First-principles data

CoAgAl [P3m1], +1.6% biaxial strain in the (0001) plane
functional: PBE
volume: 14.8 Å³ per atom

lanthanum iron phosphide (LaFe₂P₂) [I4/mmm]
functional: PBEsol
volume: 15.3 Å³ per atom

ordered Ga₂S₁.₅Te₁.₅ [Immm], at a pressure of 1 GPa
functional: LDA
volume: 20.7 Å³ per atom

MgZnNI [R3m], at a pressure of 12 GPa
functional: MACE-MPA-0 (machine-learned potential)
volume: 15.3 Å³ per atom

ordered Sc₀.₅In₀.₅N [R3̄m], uniaxial strain ∥ [0001]: -2.25%
functional: SevenNet-0 (machine-learned potential)
volume: 12.0 Å³ per atom

ordered In₀.₅Ga₀.₅Sb [Cm], Cm site ordering, fraction of unlike pairs = 54%
functional: PET-MAD-S 1.6+D3(BJ) (machine-learned potential)
volume: 31.4 Å³ per atom

Th2P2SeS [P21/m], at 4 GPa
functional: PBEsol
volume: 20.8 Å³ per atom

monoclinic hafnium(IV) oxide
functional: PET-MAD-S 1.6 (machine-learned potential)
volume: 11.6 Å³ per atom
expt.: volume 11.53 Å³/atom (diffraction)

GeSi₂O₆ [C2], uniaxial strain ∥ [001]: -1.6%
functional: MACE-MPA-0 (machine-learned potential)
volume: 13.5 Å³ per atom

high cristobalite (silicon(IV) oxide), uniaxial strain ∥ [001]: +2.4%
functional: non-SCC DFTB (tight binding)
volume: 16.3 Å³ per atom
expt.: unstrained SiO2 (Fd-3m): volume 15.04 Å³/atom (diffraction)

intermetallic PdAl₂ [Fm3̄m]
functional: EAM (force field)
volume: 18.5 Å³ per atom

indium tungsten oxide (In₆WO₁₂) [R3̄], uniaxial strain ∥ [11̄00]: -0.5%
functional: PBEsol
volume: 12.3 Å³ per atom
expt.: unstrained In6WO12 (R-3): volume 12.19 Å³/atom (diffraction)

intermetallic Fe₅Pt₃Ni₄ [Pm], (001) plane strained biaxially by +1.2%
functional: MACE-MPA-0 (machine-learned potential)
volume: 13.0 Å³ per atom

Ga₂B₃As₅ [R3m]
functional: PET-MAD-S 1.6 (machine-learned potential)
volume: 17.1 Å³ per atom

chromium tin oxide (Cr₃SnO₈) [C2/m], at a pressure of 3 GPa
functional: PBEsol
volume: 9.9 Å³ per atom

CuO [Fm-3m], at 16 GPa
functional: PBE
volume: 8.9 Å³ per atom
expt.: CuO (C2/c) at ambient pressure: volume 10.13 Å³/atom (diffraction)

intermetallic Fe₃Co [Pm3̄m]
functional: LAK
remark: doubtful
volume: 10.4 Å³ per atom

beta-YPS [C2/m]
functional: PBE
volume: 13.3 Å³ per atom
expt.: volume 12.92 Å³/atom (280 K, diffraction)

Cd₅S₂SeTe₂ [I4̄m2], uniaxial strain ∥ [001]: -2.4%
functional: SevenNet-l3i5 (machine-learned potential)
volume: 30.6 Å³ per atom

ordered Sn₀.₅Ge₀.₂₅Si₀.₂₅ [Pmm2]
functional: r2SCAN+D3(BJ)
volume: 27.6 Å³ per atom

WCrSi4 [Cmmm], -0.8% biaxial strain in the (001) plane
functional: LDA
volume: 12.3 Å³ per atom

In₃Ga₂P₄As [R3m], uniaxial strain ∥ [0001]: +0.75%
functional: SevenNet-0 (machine-learned potential)
volume: 24.8 Å³ per atom

intermetallic RuCoAl₂ [Fm3̄m]
functional: PBE
volume: 12.6 Å³ per atom

intermetallic Gd₂AuSn₄ [P4̄m2]
functional: PBEsol
volume: 25.5 Å³ per atom